Within GFN1-xTB (tight binding), In4NPAs2 (P-4m2, no. 115) is found to have a volume of 24.2 Å³/atom.

Within GGA-PBEsol, scheelite zirconium germanate (-0.5% isotropic strain within the (001) plane) is found to have a mean electron effective mass of 0.86 m_e.

Ga2Au2Pd3 (C2/m, no. 12) (uniaxially strained by -3% along [001]) was studied in HSE12s (remark: doubtful: the cells may differ in a second way, such as a distortion that only some of them made, so their differences needn't come from the stated change), where its density of states within about 0.2 eV of the Fermi level equals 0.265 states/eV per atom, its energy relative to the unstrained cell equals -0.447 meV/atom and its uniaxial stress, positive in tension equals -1.664 GPa.

As measured, MnO2 (P42/mnm) has an ordered moment of 2.34 μB (for Mn). Within MS0, γ-manganese dioxide (C2/m, no. 12) (remark: not the ground state) is found to have a largest spin moment on one atom of 2.743 μB.

niobium (Im-3m, no. 229) was studied in GW (G₀W₀@PBEsol), where its density of states within about 0.2 eV of the Fermi level equals 1.538 states/eV per atom and its mean Fermi velocity equals 5.455 10⁵ m/s.

Ni3PtBa2 (R-3m, no. 166) (uniaxially strained by -2% along [0001]) was studied in PET-OMat-S (machine-learned potential), where its volume equals 19.3 Å³/atom.

Within r²SCAN, Hg3MgS4 (R3m, no. 160) is found to have a mean electron effective mass of 0.06 m_e.

Within HSE, MoIn2O6 (I-42m, no. 121) is found to have a theoretical smallest direct gap of 3.965 eV.